Crystal & Space group & System & Method & Remark & Result & experiment \\
\hline
MgZnS2 & P4/mmm & on the lattice of MgZnSe2 & PBE & - & G_H 23.99 GPa; Young's modulus (Voigt–Reuss–Hill average) 59.35 GPa; c11 85.28 GPa; c12 -4.08 GPa; c13 31.34 GPa; c33 50.37 GPa & - \\
YPtBi intermetallic & No. 131 & - & SevenNet-0 (machine-learned potential) & - & G_H 21.37 GPa; Young's modulus (Voigt–Reuss–Hill average) 59.52 GPa; c11 108.6 GPa; c12 86.36 GPa; c13 75.09 GPa; c33 145.0 GPa & - \\
YGa2AlN4 (yttrium gallium aluminum nitride) & No. 10 & - & r²SCAN+rVV10 & - & G_H 111.5 GPa; Young's modulus (Voigt–Reuss–Hill average) 279.7 GPa; Poisson's ratio ν_H in the Hill approximation 0.254; polycrystalline longitudinal elastic wave velocity v_l 7.417 km s⁻¹; transverse sound velocity v_t of the polycrystalline aggregate 4.260 km s⁻¹ & - \\
Ti3Ta2Rh4Cu intermetallic & No. 99 & - & MACE-MPA-0 (machine-learned potential) & - & G_H 59.03 GPa; Young's modulus (Voigt–Reuss–Hill average) 160.7 GPa; c11 280.9 GPa; c12 126.8 GPa; c13 163.4 GPa; c33 273.6 GPa & - \\
ZrGeO4 & No. 65 & - & PET-OMAD-S (machine-learned potential) & - & G_H 103.3 GPa; Young's modulus (Voigt–Reuss–Hill average) 267.2 GPa; Poisson's ratio ν_H in the Hill approximation 0.293; polycrystalline longitudinal elastic wave velocity v_l 7.880 km s⁻¹; transverse sound velocity v_t of the polycrystalline aggregate 4.264 km s⁻¹; elastic Debye temperature θ_D 635.1 K & - \\
cubic perovskite KMnF3 & - & - & PET-OMat-S (machine-learned potential) & - & G_H 28.25 GPa; Young's modulus (Voigt–Reuss–Hill average) 73.35 GPa; Poisson's ratio ν_H in the Hill approximation 0.298; polycrystalline longitudinal elastic wave velocity v_l 5.507 km s⁻¹; transverse sound velocity v_t of the polycrystalline aggregate 2.954 km s⁻¹; elastic Debye temperature θ_D 394.0 K & shear modulus = 30.96 GPa (cubic perovskite, 298 K, Hill average of single-crystal elastic constants, ultrasonic pulse), Poisson's ratio = 0.294 (cubic perovskite, 298 K, Hill average of single-crystal elastic constants, ultrasonic pulse), longitudinal speed of sound = 5.581 km/s (perovskite, single crystal, 298 K, Hill average of single-crystal constants, ultrasonic pulse), transverse speed of sound = 3.014 km/s (cubic perovskite, 298 K, Hill average of single-crystal elastic constants, ultrasonic pulse), Debye temperature = 418 K (295 K, from elastic constants) \\
ordered AlP0.5As0.5 & No. 160 & - & GFN1-xTB (tight binding) & - & G_H 33.59 GPa; Young's modulus (Voigt–Reuss–Hill average) 86.65 GPa; c11 122.1 GPa; c12 47.34 GPa; c13 38.04 GPa; c33 127.5 GPa & - \\
normal spinel Zn2SnO4 & No. 227 & - & PBE & - & G_H 47.05 GPa; Young's modulus (Voigt–Reuss–Hill average) 127.8 GPa; c11 182.1 GPa; c12 133.6 GPa; c44 73.23 GPa & - \\
CoIrSi2 (cobalt iridium silicide) & No. 4 & - & MACE-MPA-0 (machine-learned potential) & - & G_H 109.0 GPa; Young's modulus (Voigt–Reuss–Hill average) 287.9 GPa; Poisson's ratio ν_H in the Hill approximation 0.321; polycrystalline longitudinal elastic wave velocity v_l 6.263 km s⁻¹; transverse sound velocity v_t of the polycrystalline aggregate 3.217 km s⁻¹; elastic Debye temperature θ_D 467.1 K & - \\
ordered Mg0.75Zn0.25O & No. 65 & - & PBEsol & - & G_H 105.5 GPa; Young's modulus (Voigt–Reuss–Hill average) 260.7 GPa; Poisson's ratio ν_H in the Hill approximation 0.236; polycrystalline longitudinal elastic wave velocity v_l 8.282 km s⁻¹; transverse sound velocity v_t of the polycrystalline aggregate 4.870 km s⁻¹ & - \\
trigonal Te & No. 152 & - & LDA & doubtful & G_H 25.74 GPa; Young's modulus (Voigt–Reuss–Hill average) 63.98 GPa; c11 61.28 GPa; c12 15.54 GPa; c13 37.94 GPa; c33 95.22 GPa & shear modulus = 15.7 GPa (A8), Young's modulus = 41.16 GPa (hexagonal), C11 = 32.6 GPa (at room temperature, on a single crystal), C12 = 8.45 GPa (single crystal), C13 = 25 GPa (single crystal, 295 K, sound velocity), C33 = 72.2 GPa (single crystal, 295 K, sound velocity) \\
ordered Ba0.5Sr0.5ZrO3 & No. 25 & - & PBEsol & - & G_H 84.17 GPa; Young's modulus (Voigt–Reuss–Hill average) 213.8 GPa; Poisson's ratio ν_H in the Hill approximation 0.270; polycrystalline longitudinal elastic wave velocity v_l 6.796 km s⁻¹; transverse sound velocity v_t of the polycrystalline aggregate 3.813 km s⁻¹ & - \\
InBNP & No. 160 & - & PET-OMat-S (machine-learned potential) & - & G_H 66.29 GPa; Young's modulus (Voigt–Reuss–Hill average) 168.4 GPa; c11 223.0 GPa; c12 59.89 GPa; c13 61.22 GPa; c33 296.1 GPa & - \\
Ga2PSb & P-4m2 & - & SevenNet-l3i5 (machine-learned potential) & - & G_H 30.23 GPa; Young's modulus (Voigt–Reuss–Hill average) 77.17 GPa; c11 103.7 GPa; c12 31.84 GPa; c13 41.94 GPa; c33 80.43 GPa & - \\
rock-salt LiCl & Fm-3m & - & SCAN & - & G_H 25.14 GPa; Young's modulus (Voigt–Reuss–Hill average) 61.54 GPa; c11 66.72 GPa; c12 22.40 GPa; c44 27.34 GPa & shear modulus = 20.04 GPa (rock salt, 300 K, Hill average of single-crystal constants, ultrasonic pulse), Young's modulus = 47.97 GPa (NaCl structure, polycrystal, 298 K, Voigt-Reuss-Hill average of single-crystal constants, from single-crystal elastic constants), C11 = 49.4 GPa (rock-salt, single crystal, 298 K), C12 = 22.6 GPa (300 K), C44 = 24.6 GPa (rock-salt, single crystal, 298 K) \\
CdHg2Se3 (cadmium mercury selenide) & No. 156 & - & PBE & doubtful: the k-mesh, or the interpolation on it, may be too coarse & G_H 13.26 GPa; Young's modulus (Voigt–Reuss–Hill average) 36.12 GPa; c11 66.17 GPa; c12 35.29 GPa; c44 11.57 GPa; Poisson's ratio ν_H in the Hill approximation 0.361 & - \\